DFT results

Ag3Ga (Pm-3m)
functional: HSE06
remark: without LO-TO splitting
highest phonon wavenumber at q = 0 (without LO–TO splitting): 154 cm⁻¹

ordered Ga0.25Al0.75N (P3m1), [0001] axis strained uniaxially by +1.2%
functional: PET-MAD-S 1.6 (machine-learned potential)
lattice thermal conductivity at 300 K, averaged over x, y and z: 137.9 W/(m·K)
lattice thermal conductivity κ⊥ (normal to c) at 300 K: 167.7 W/(m·K)
lattice thermal conductivity in the c direction at 300 K: 78.24 W/(m·K)
κl,avg (300 K, no isotope scattering): 142.7 W/(m·K)

Hf4NiZn (Cmmm), at the lattice parameters of Hf4PdZn
functional: PBEsol
remark: without LO-TO splitting
highest phonon wavenumber at q = 0 (without LO–TO splitting): 171 cm⁻¹

Li3TaSe2Te2 (Cmm2)
functional: PBEsol
orientationally averaged effective hole mass (harmonic average): 1.101 m₀
G_VRH: 4.55 GPa
aggregate Young's modulus Y (VRH): 11.72 GPa
Hill-averaged Poisson ratio: 0.287
polycrystalline longitudinal elastic wave velocity vl: 1.958 km s⁻¹

KAsF4 (C2), +1.5% biaxial strain in the (001) plane
functional: r²SCAN+D3(BJ)-ATM
lowest optical phonon frequency at Γ (imaginary shown as negative): 96.90 cm⁻¹
mean electronic dielectric constant ε∞: 2.151
long-wavelength index of refraction (isotropic average): 1.466

LaNiO3 (Imma)
functional: r²SCAN+SOC
mean atomic volume: 11.1 Å^3/atom
experimental value: LaNiO3 (R-3c): volume = 11.30 Å³/atom (diffraction)

La3Ga2 (I4/mmm), biaxial ε∥ = +3%, (001) plane
functional: SCAN+rVV10
remark: doubtful
energy difference ΔE with respect to the unstrained lattice: 5.727 meV/atom

Ti2CoRuPt2Al2 (C222)
functional: HSE06
net magnetization: 0.26 μ_B/atom